First-principles data

At the LDA+SOC level, δ-HfN ((001)-plane biaxial strain: -1.5%) shows a DOS within ~0.2 eV of E_F of 0.291 states/eV per atom and a mean Fermi speed of 10.99 10⁵ m/s. At the PBE level, PbAl2SnO6 in R32 shows a DOS within ~0.2 eV of E_F of 0.067 states/eV per atom. At the optB88-vdW level, Sn3Ge2C in P3m1 ((0001)-plane biaxial strain: -2.4%) shows a DOS within ~0.2 eV of E_F of 0.298 states/eV per atom, a strain energy of 10.88 meV per atom and a mean in-plane normal stress in the tension-positive convention of -3.147 GPa. At the LDA level, CsCl-type CuZr shows a DOS within ~0.2 eV of E_F of 1.415 states/eV per atom and a mean Fermi speed of 2.849 10⁵ m/s. According to rev-vdW-DF2, Al2Se2Te in R3m (lattice fixed to that of Ga2Se2Te) has a DOS within ~0.2 eV of E_F of 0.208 states/eV per atom. At the vdW-DF-C09 level, NiPt in R-3m shows a DOS within ~0.2 eV of E_F of 1.575 states/eV per atom, a mean Fermi speed of 3.156 10⁵ m/s, a spin polarization near the Fermi level of -66.94 % and a maximum spin magnetic moment on a single atom of 0.783 μB. In experiments on Ni0.5Pt0.5 (alloy, Fm-3m), the ordered moment is 0.28 μB (for Ni, magnetic diffuse neutron scattering). According to PBE, NbZrTiN3 in P3m1 has a DOS within ~0.2 eV of E_F of 0.393 states/eV per atom. According to PBEsol, Mo2Al in Fm-3m has a DOS within ~0.2 eV of E_F of 1.188 states/eV per atom and a mean Fermi speed of 3.511 10⁵ m/s. According to PBEsol, TiNbO4 in Cmmm (lattice fixed to that of TiVO4) has a DOS within ~0.2 eV of E_F of 0.504 states/eV per atom. At the LAK level, ordered Ta0.5Nb0.5C in P-6m2 shows a DOS within ~0.2 eV of E_F of 0.334 states/eV per atom and a mean Fermi speed of 4.698 10⁵ m/s. At the r2SCAN level, VMoN2 in P-3m1 (uniaxial strain ∥ [0001]: +2%) shows a DOS within ~0.2 eV of E_F of 0.488 states/eV per atom, a mean Fermi speed of 4.916 10⁵ m/s, a strain energy of 8.207 meV per atom and a σ (uniaxial, tension positive) of 14.29 GPa. According to RPBE+D3, LaB6 in Pm-3m has a DOS within ~0.2 eV of E_F of 0.132 states/eV per atom. According to r2SCAN, MoFeAl6 in C2/m has a DOS within ~0.2 eV of E_F of 0.380 states/eV per atom. According to PBEsol, CrCoNi2B4 in Pm has a DOS within ~0.2 eV of E_F of 0.516 states/eV per atom. At the r2SCAN level, GaAlNSb in P-6m2 shows a DOS within ~0.2 eV of E_F of 0.411 states/eV per atom and a mean Fermi speed of 3.779 10⁵ m/s. At the PBE level, L12 MnPt3 in Pm-3m (external pressure of 6 GPa) shows a DOS within ~0.2 eV of E_F of 0.802 states/eV per atom, a mean Fermi speed of 4.128 10⁵ m/s, a spin polarization near the Fermi level of 25.91 % and a maximum spin magnetic moment on a single atom of 3.756 μB. Experiment gives MnPt3 (Cu3Au type, Pm-3m) at ambient pressure an ordered moment of 3.64 μB (for Mn). At the LDA level, ordered InP0.5Sb0.5 in P3m1 ((0001)-plane biaxial strain: +0.5%) shows a DOS within ~0.2 eV of E_F of 0.058 states/eV per atom, a strain energy of 0.493 meV per atom and a mean in-plane normal stress in the tension-positive convention of 0.554 GPa. According to PBEsol, FePtNi6 in P4/mmm ((110)-plane biaxial strain: +1%) has a DOS within ~0.2 eV of E_F of 1.260 states/eV per atom, a spin polarization near the Fermi level of -62.96 %, a maximum spin magnetic moment on a single atom of 2.827 μB, a strain energy of 2.901 meV per atom and a mean in-plane normal stress in the tension-positive convention of 4.302 GPa. At the r2SCAN+rVV10 level, TiHfCN in R3m (under +2.25% shear between [1-100] and [0001]) shows a DOS within ~0.2 eV of E_F of 0.280 states/eV per atom and a mean Fermi speed of 7.031 10⁵ m/s. At the LDA level, Mn2As in P4/nmm shows a DOS within ~0.2 eV of E_F of 0.538 states/eV per atom, a spin polarization near the Fermi level of -47.07 % and a maximum spin magnetic moment on a single atom of 3.102 μB. In experiments on it, the ordered moment is 3.5 μB (tetragonal, for Mn, 290 K, Mn II site). According to LDA, BiTe in Fm-3m ((110) plane strained biaxially by +1.5%, remaining dimensions unchanged) has a DOS within ~0.2 eV of E_F of 0.788 states/eV per atom, a strain energy of 5.171 meV per atom and a mean in-plane normal stress in the tension-positive convention of 1.682 GPa. According to PBE, GeTeSe4 in Cmmm (external pressure of 6 GPa) (remark: doubtful: the cells may differ in a second way, such as a distortion that only some of them made, so their differences needn't come from the stated change) has a DOS within ~0.2 eV of E_F of 0.418 states/eV per atom. At the r2SCAN level, B2 LiHg shows a DOS within ~0.2 eV of E_F of 0.290 states/eV per atom, a mean Fermi speed of 12.44 10⁵ m/s, a Hill-averaged shear modulus G_H of 18.24 GPa, a Young's modulus (Voigt–Reuss–Hill average) of 46.80 GPa, an elastic stiffness c11 of 47.96 GPa and an elastic stiffness c12 of 29.92 GPa. At the r2SCAN level, ordered GaTe0.5S0.5 in P4/mmm (remark: doubtful) shows a DOS within ~0.2 eV of E_F of 0.370 states/eV per atom and a mean Fermi speed of 7.244 10⁵ m/s. At the PBE level, NdS in Fm-3m (uniaxial strain ∥ [001]: -1.2%) shows a DOS within ~0.2 eV of E_F of 1.782 states/eV per atom, a mean Fermi speed of 1.337 10⁵ m/s, a spin polarization near the Fermi level of 84.01 %, a maximum spin magnetic moment on a single atom of 3.346 μB, a strain energy of 1.786 meV per atom and a σ (uniaxial, tension positive) of -2.109 GPa. According to rev-vdW-DF2, TiReSe4 in P-6m2 has a DOS within ~0.2 eV of E_F of 0.724 states/eV per atom. According to PBE+D3(BJ), InAs in P4/nmm (remark: doubtful) has a DOS within ~0.2 eV of E_F of 0.188 states/eV per atom and a mean Fermi speed of 4.862 10⁵ m/s. At the r2SCAN level, L12 ScIr3 shows a DOS within ~0.2 eV of E_F of 0.987 states/eV per atom and a mean Fermi speed of 4.047 10⁵ m/s. At the r2SCAN level, IrRh2Co3 in Cm shows a DOS within ~0.2 eV of E_F of 0.938 states/eV per atom, a spin polarization near the Fermi level of -20.24 % and a maximum spin magnetic moment on a single atom of 2.106 μB. At the PBEsol level, TaWN2 in Cm (lattice fixed to that of TaNbN2) shows a DOS within ~0.2 eV of E_F of 0.509 states/eV per atom. At the PBEsol level, MnPd in R-3m (remark: not the ground state) shows a DOS within ~0.2 eV of E_F of 0.740 states/eV per atom, a mean Fermi speed of 4.620 10⁵ m/s, a spin polarization near the Fermi level of -45.99 % and a maximum spin magnetic moment on a single atom of 3.659 μB. When MnPd (P4/mmm) is measured, the ordered moment is 4.4 μB (for Mn, neutron diffraction). According to r2SCAN, a sheet of TaSSe (+1% biaxial strain in its plane) has a DOS within ~0.2 eV of E_F of 0.792 states/eV per atom, a strain energy of 3.181 meV per atom and an average in-plane stress (tensile positive) of 1.489 N/m.